DFT results

According to N12-SX, tetragonal SrBaZnN₂ (I4mm) has a computed minimum direct band gap of 1.653 eV.

At the HSE06+D3(BJ) level, monoclinic As₄Se₃Te₃ (Cm) (-3% (100) biaxial strain) shows a computed minimum direct band gap of 0.871 eV.

At the hybrid DFT (HSE06) level, tetragonal BaSnN₂ (I-42d) shows a computed minimum direct band gap of 2.636 eV.

According to optB88-vdW, orthorhombic LaLuInF₇ (Amm2) has a computed minimum direct band gap of 4.391 eV.

According to hybrid DFT (HSE06), Ga3AlN4 (I-42m) has a computed minimum direct band gap of 3.625 eV. When Ga3AlN4 (alloy, P63mc) is measured, the band gap is 3.95 eV (film, 106 nm, 300 K, spectroscopic ellipsometry).

At the DFT (r2SCAN) level, tetragonal Ba₂PtH₄ (I4/mmm) (lattice parameters set to Sr₂PtH₄ values) shows a computed minimum direct band gap of 2.261 eV.

According to optPBE-vdW, tetragonal GaAl₂As₃ (I-4m2) (-2% strain applied along the [001] axis) has a computed minimum direct band gap of 0.993 eV.

At the DFT (PBEsol) level, orthorhombic Cu₂SiS₃ (Cmc2₁) (+1% strain applied along the [100] axis) shows a computed minimum direct band gap of 1.468 eV. Measurements on unstrained Cu2SiS3 (Cc) find a band gap of 2.56 eV (powder).

At the HSE06+D3 level, Bi2OS2 (P4/nmm) (+1% biaxial strain in the (001) plane) shows a computed minimum direct band gap of 1.259 eV, a strain energy per atom of 2.450 meV per atom and a mean in-plane stress σ∥ (positive = tensile) of 1.918 GPa. Experiment gives unstrained Bi2OS2 (tetragonal layered, CeOBiS2 type, P4/nmm) a band gap of 0.99 eV (powder, diffuse reflectance).

According to hybrid DFT (HSE06), monoclinic Ga₅AsSb₄ (Cm) has a computed minimum direct band gap of 0.673 eV and a directional harmonic mean hole mass ⟨1/mh*⟩⁻¹ of 0.091 m₀. Experiment gives GaAs0.2Sb0.8 (alloy, F-43m) a band gap of 0.68 eV (polycrystal, 300 K, optical).

At the PBEsol+D3(BJ) level, wurtzite boron nitride ((11-20) biaxial strain, ε∥ = +1%, ε⊥ = 0) shows a computed minimum direct band gap of 8.078 eV. In the lab, BN (hexagonal (layered), P63/mmc) shows a smallest direct gap of 6.42 eV (film, 300 K, photocurrent excitation spectroscopy).

At the DFT (PBEsol) level, AgInAt4 (I-4) (+0.8% biaxial strain in the (001) plane) shows a computed minimum direct band gap of 1.059 eV.